Computed values

PBEsol run on AgCd (space group Pm-3m), +1.5% biaxial strain in the (001) plane (remark: without LO-TO splitting) finished: highest phonon wavenumber at q = 0 (without LO–TO splitting) = 141 1/cm
r2SCAN run on TiV2Ge2 (space group P4/mbm) finished: mean atomic volume = 14.5 Å³/atom
PET-MAD-S 1.6 (machine-learned potential) run on Y3Sc3P2As3Sb (space group Cm) finished: E_f = -1.62 eV per atom
PET-OMAD-S (machine-learned potential) run on Tl2YBiS4 (space group P-1) finished: polycrystalline shear wave velocity = 1.621 km/s, Debye temperature derived from elastic moduli = 185.7 K
HSE06 run on MnCo2B4 (space group Immm), spins up-up-down-down (remark: doubtful: it includes the strain energy of another functional's geometry) finished: energy difference ΔE with respect to the FM-initialised solution = 21.29 meV per Mn atom
PBEsol run on TiTa4Fe5 (space group P4/mmm), +2.4% biaxial strain in the (001) plane finished: lattice constant a = 3.077 Å, lattice constant c = 14.72 Å, density = 12.52 g/cm3, ⟨dNN⟩ = 2.624 Å, distance from iron to the closest atom in its first coordination shell = 2.609 Å, longest Fe–X distance (X = first-shell neighbor) = 3.077 Å
PBEsol run on FeCr2S4 (iron thiochromite) (space group Fd-3m) (remark: not the ground state) finished: near-Fermi-level density of states (DOS, window half-width ≈ 0.4 eV) = 0.843 states/eV per atom, DOS spin polarization near EF = -24.70 %, highest spin moment of any atom = 2.623 Bohr magnetons; vs lab value: ordered moment = 3.69 μB (for Fe, at 4 K, by neutron diffraction, on a powder)
PBEsol run on Nb7Ni6 (space group R-3m) finished: near-Fermi-level density of states (DOS, window half-width ≈ 0.4 eV) = 1.012 states/eV per atom